First-principles data

PBE run on Al4P3As [Amm2] finished: cell volume per atom = 21.5 Å³ per atom
rigid-ion Morse (force field) run on zinc metatitanate (ZnTiO₃) [Imma, #74] (remark: without LO-TO splitting) finished: maximum zone-center phonon frequency (no LO-TO splitting) = 840 cm⁻¹
PBEsol run on PbSi₂N₄ [Cc, #9] finished: cell volume per atom = 11.8 Å³ per atom
PBEsol run on AuTe2Cl [Cmcm], at 2 GPa finished: cell volume per atom = 25.1 Å³ per atom; vs lab value: AuTe2Cl (Cmcm) at ambient pressure: volume 26.16 Å³/atom (diffraction)